Computed values

β-MnO$_2$, under biaxial strain of -1% in the (100) plane / PBEsol / magnetic moment: 0.00 μB/atom
ordered InP$_{0.25}$As$_{0.75}$ (P$\bar{4}$3m, No. 215), +1.6% strain applied along the [111] axis / LDA / lowest zone-centre optic mode frequency (negative when imaginary): 53.33 cm^-1
VW2NbS8 (Pmm2), +2% uniaxial strain along [100], other dimensions held / PBE (remark: doubtful) / maximum atom-resolved spin moment: 1.179 μB
Sn (Fd$\bar{3}$m, No. 227), 8 GPa / HSE06 / computed direct gap E$_g$,dir: 0.901 eV [lab value: Sn (Fd-3m) at ambient pressure: band gap 0 eV (at an unstated temperature)]
Rb$_2$Mg$_2$SbBi (P4mm, No. 99), +1% strain applied along the [001] axis / PBE+D3(BJ) / computed direct gap E$_g$,dir: 0.666 eV
GeYSbSe$_4$, two-dimensional structure / PBE / computed direct gap E$_g$,dir: 1.392 eV
TaSi$_4$C$_3$Ge$_2$ (R3m, No. 160) / rev-vdW-DF2 / D$_{calc}$: 5.555 g/cc / mean NN distance: 2.087 angstrom / lattice parameter a: 3.035 angstrom / unit cell dimension c: 53.35 angstrom / avg. 1NN shell distance (Ta site): 2.102 angstrom
Hg6SeSTe4 (C222) / Stillinger-Weber (force field) / bulk modulus B: 47 GPa
Sn$_6$SiO$_8$ (P6$_3$mc, No. 186), under biaxial strain of -2.4% in the (0001) plane / PBEsol / atomic volume: 17.3 Å³ per atom [lab value: unstrained Sn6SiO8 (P63mc): volume 18.77 Å³/atom (diffraction)]
alpha-Na$_2$MoO$_4$, +0.5% strain applied along the [001] axis / PET-OMat-S (machine-learned potential) / atomic volume: 14.0 Å³ per atom [lab value: unstrained Na2MoO4 (Fd-3m): volume 13.50 Å³/atom (298 K, diffraction)]
TiGeO$_4$ (P$\bar{4}$m2, No. 115) / PBE / computed electronic band gap: 1.92 eV
BaCdAs$_2$O$_7$ (P$\bar{1}$, No. 2), under biaxial strain of +3% in the (001) plane / CHGNet 0.3.0 (machine-learned potential) / atomic volume: 16.1 Å³ per atom